Calculated properties

[GGA-PBEsol] Y2TiMoCSi2 in Cm, Cm order with 33% unlike pairs: volume per atom = 17.4 Å³ per atom
[r2SCAN+rVV10] ordered Sn0.5Ge0.5Se in P21/c, monoclinic: volume per atom = 25.5 Å³ per atom
[GGA-PBEsol] Ni4LaSb2 in R-3m, rhombohedral: E_f = -0.44 eV per atom
[r²SCAN] ZnLiTlS2 in I-4m2, tetragonal: lowest zone-center optical phonon frequency (negative if imaginary) = 14.24 cm⁻¹
[GGA-PBEsol] Ir3Sc4 in R-3m, rhombohedral (remark: without LO-TO splitting): highest-frequency Γ mode without LO–TO splitting = 279 cm⁻¹
[r²SCAN] Ti3Mo2C2N3 in R3m: volume per atom = 10.0 Å³ per atom
[r2SCAN+rVV10] 4H-SnS2: median of the energy distribution of optical transitions = 5.810 eV
[HSE] ZrZnPbAl in Pmmm: volume per atom = 19.7 Å³ per atom
[GGA-PBEsol] UCoGa5 in P4/mmm, +1% biaxial strain in the (001) plane: volume per atom = 16.7 Å³ per atom; vs measured: unstrained UCoGa5 (P4/mmm): volume 17.21 Å³/atom (diffraction)
[r²SCAN] TiSi2-type TiGe2, +3% uniaxial strain along [100]: a-axis lattice constant = 5.196 Å, b lattice parameter = 8.618 Å, lattice parameter c = 8.672 Å, density = 6.606 g/cm³, mean nearest-neighbor separation = 2.619 Å, shortest Ge–neighbor distance in the first coordination shell = 2.619 Å; vs measured: TiGe2 (Fddd): a = 8.618, b = 5.037, c = 8.796 Å (powder XRD, on the paper's own axes); unstrained TiGe2 (TiSi2 type, Fddd): density 6.69 g/cm³ (X-ray)
[optB88-vdW] ordered Ge0.8Sn0.2S0.6Te0.4 in R3m, rhombohedral (remark: doubtful: it includes the strain energy of another functional's geometry): E_f = -0.32 eV per atom
[SevenNet-0 (machine-learned potential)] PbTi3O in Cmcm, orthorhombic (remark: doubtful: it relaxed to a cell whose proportions differ from the given one's by over 8%): lowest zone-center optical phonon frequency (negative if imaginary) = 46.59 cm⁻¹